First-principles data

- KCuO (space group Cmcm): GGA-PBEsol K_0 29 GPa
- ZnPt₂In (space group Pmm2): HSE K_0 166 GPa
- CoNi₂Ga (space group P4/mmm): PET-OMat-S (machine-learned potential) K_0 175 GPa
- ScPd2Sb (space group I4/mmm): GGA-PBEsol K_0 136 GPa
- SrAl2TiO6 (space group R-3): PET-OMat-S (machine-learned potential) K_0 115 GPa
- ordered Hg₀.₂₅Mg₀.₇₅S₀.₅Se₀.₅ (space group Pmm2): PET-OMat-S (machine-learned potential) K_0 48 GPa
- PtIrSi (space group F-43m): PET-OMAD-S (machine-learned potential) K_0 243 GPa
- ordered Mg₀.₅Cd₀.₂₅Zn₀.₂₅Te (space group P4̄m2): WC K_0 40 GPa
- In7AlP8 (space group R3m): PET-MAD-S 1.6+D3(BJ) (machine-learned potential) K_0 69 GPa
- HfPtPd₂ (space group P4/mmm): MACE-MPA-0 (machine-learned potential) K_0 219 GPa
- Hf₂AlC (space group R3m): GGA-PBEsol K_0 142 GPa
- MgAl₈ (space group I4/mmm): GGA-PBEsol K_0 75 GPa
- Sr2AuO2Cl (space group R-3m): MACE-MPA-0 (machine-learned potential) K_0 46 GPa
- SrH2 (space group Fm-3m): GGA-PBEsol K_0 38 GPa; vs lab value: SrH2 (P63/mmc): bulk modulus = 42.4 GPa (extrapolated to zero pressure from above about 7 GPa, at room temperature, by x-ray diffraction under compression, on a powder)
- CsZnCuSe2 (space group Cmme): GGA-PBEsol K_0 23 GPa
- Pb₂SiGe₂C (space group P3m1): PET-MAD-S 1.6 (machine-learned potential) K_0 64 GPa